LaZnGe [P4/nmm]
functional: PBEsol
formation energy from the elements: -0.41 eV/atom

Rb2SeBr4 [I4/mmm], (110) biaxial strain, ε = -1%
functional: DD-RSH-CAM
computed direct gap Eg,dir: 4.413 eV

Cd2SSe [P-4m2], (110) biaxial strain, ε = +1.5%
functional: PBEsol on HSE06 bands + SOC
300 K electron mobility averaged over x, y and z: 536.7 cm2/V·s
mean μe in the strained plane at 300 K: 536.2 cm2/V·s
out-of-plane component of the electron mobility μn under in-plane strain (300 K): 537.6 cm2/V·s
p-type carrier mobility at 300 K (orientational average): 50.00 cm2/V·s
⟨μh⟩ in the strained plane (300 K): 40.67 cm2/V·s
hole mobility μh normal to the plane of strain at 300 K: 68.67 cm2/V·s

TiRuIrAl [F-43m]
functional: PET-OMat-S (machine-learned potential)
remark: without LO-TO splitting
highest Γ-point phonon frequency: 313 cm⁻¹

CaYIr2Ga [Imm2]
functional: PET-MAD-S 1.6 (machine-learned potential)
remark: without LO-TO splitting
highest Γ-point phonon frequency: 228 cm⁻¹

TaPt [Amm2]
functional: r²SCAN+rVV10
computed energy gap: 0.00 eV
measured: TaPt (phase not stated): band gap 0 eV (a metal, no gap)

CuO [R3m]
functional: HSE06
density of states N(E) averaged over approximately EF ± 0.2 eV: 0.748 states/eV per atom

Nb2W5 [R-3m], (0001)-plane biaxial strain: +1%, cell clamped out of plane
functional: r2SCAN
lowest optical phonon frequency at Γ (imaginary shown as negative): 139.2 cm⁻¹

HfRuIrAl [F-43m], +2% uniaxial strain along [111]
functional: HSEsol
atomic volume: 14.9 Å³/atom

Ti4Ru [I4/m]
functional: r2SCAN
density: 6.065 g/cm3
average nearest-neighbour interatomic distance: 2.628 angstrom
lattice parameter a: 7.206 angstrom
unit cell dimension c: 3.085 angstrom
mean bond length between the Ti site and its 12 nearest neighbours: 2.876 angstrom

Ruddlesden-Popper Ba2SnO4, -1% uniaxial strain parallel to [001]
functional: mBEEF
computed energy gap: 3.39 eV

Ir2P2TeS [P21]
functional: PBEsol
static dielectric constant κ: 21.4

NbZrCN [R3m]
functional: r2SCAN
density: 7.432 g/cm3
average nearest-neighbour interatomic distance: 2.249 angstrom
lattice parameter a: 3.208 angstrom
unit cell dimension c: 15.80 angstrom
mean bond length between the Nb site and its 6 nearest neighbours: 2.248 angstrom

BeCdPb2P4 [I-4]
functional: PET-OMAD-S (machine-learned potential)
formation energy from the elements: 0.09 eV/atom

GeC2O4 [C2/c]
functional: r²SCAN+rVV10
remark: doubtful
directionally averaged hole effective mass (harmonic mean): 1.784 mₑ

HfTa2C2 [Immm]
functional: WC
density of states N(E) averaged over approximately EF ± 0.2 eV: 0.301 states/eV per atom

2H-SiC [P63mc], -3% uniaxial strain parallel to [0001]
functional: r2SCAN
computed direct gap Eg,dir: 4.259 eV
measured: unstrained SiC (3C, F-43m): smallest direct gap 6.0 eV (298 K)

MgIn2Se4 [I-42m], (110) biaxial strain, ε = +1.6%
functional: r2SCAN
remark: without LO-TO splitting
highest Γ-point phonon frequency: 273 cm⁻¹

In3SeS [P2/m]
functional: PET-OMAD-S (machine-learned potential)
bulk modulus B0: 42 GPa

rhombohedral BiAlO3 [R3c]
functional: HSE06+BSE
real part of the complex refractive index at 589 nm with excitonic effects: 2.572

hexagonal HfB2, +3% uniaxial strain parallel to [11-20]
functional: TPSS
density of states N(E) averaged over approximately EF ± 0.2 eV: 0.099 states/eV per atom
elastic strain energy: 15.01 meV per atom
uniaxial stress (+ tensile, − compressive): 16.05 GPa

HfRuRhGa [F-43m]
functional: LDA
atomic volume: 14.6 Å³/atom

Cd3Mg5S6Se2 [P3m1]
functional: MACE-MPA-0 (machine-learned potential)
remark: without LO-TO splitting
highest Γ-point phonon frequency: 372 cm⁻¹

SrGeBr6 [Fm-3m]
functional: HSE06
computed direct gap Eg,dir: 1.346 eV
polycrystalline shear modulus in the Voigt-Reuss-Hill approximation: 5.80 GPa
Young's modulus (Voigt–Reuss–Hill average): 15.81 GPa
c11: 46.11 GPa
c12: 5.70 GPa
c44: 1.61 GPa

wurtzite CdO, (10-10) biaxial strain, ε = +3%
functional: LDA
lowest optical phonon frequency at Γ (imaginary shown as negative): 46.37 cm⁻¹

In2STe2 [Imm2]
functional: HSE06
atomic volume: 34.4 Å³/atom

Ga2Al2N3P [P3m1]
functional: PBEsol
bulk modulus B0: 148 GPa

NbTiMn4 [F-43m], in the HfTiMn4 lattice
functional: PET-OMat-S (machine-learned potential)
remark: without LO-TO splitting
highest Γ-point phonon frequency: 320 cm⁻¹

CaY2Ru [P4/mmm]
functional: r2SCAN
out-of-plane (c-axis) ρλ product: 16.12 10⁻¹⁶ Ω m²

KNaGe2H6 [Pm]
functional: r²SCAN+D3(BJ)-ATM
formation energy from the elements: -0.13 eV/atom

SrHfO3 [Cmcm], +3% biaxial strain in the (010) plane
functional: optB86b-vdW
computed energy gap: 3.70 eV
measured: unstrained SrHfO3 (cubic perovskite, Pm-3m): band gap 6.1 eV

In3AlP4 [I-42m], in the In3AlAs4 lattice
functional: PBEsol
computed direct gap Eg,dir: 0.536 eV
measured: In3AlP4 (alloy, P63mc): band gap 2.05 eV (nanostructure, 300 K, cathodoluminescence)